Calculated properties

According to vdW-DF-cx, La4IrRh3Au2 (space group Cm) (+2.25% uniaxial strain along [100], other dimensions held) has a density of electronic states g(E) within roughly 0.2 eV on either side of the Fermi level of 0.672 states/eV per atom. According to vdW-DF3-opt2, SO₂ (sulphur dioxide) (space group I4₁/amd, no. 141) has a volume per atom of 11.1 Å3/atom. Experiment gives SO2 (Aea2) a volume of 18.45 Å³/atom (143 K, diffraction). According to TASK, CaLa2O4 (space group Cmcm) has a CBM effective mass of 0.97 m₀. At the PET-MAD-S 1.6 (machine-learned potential) level, In3Ga3P5As (space group P3m1) (+2% uniaxial strain along [1-100]) shows a volume per atom of 23.6 Å3/atom.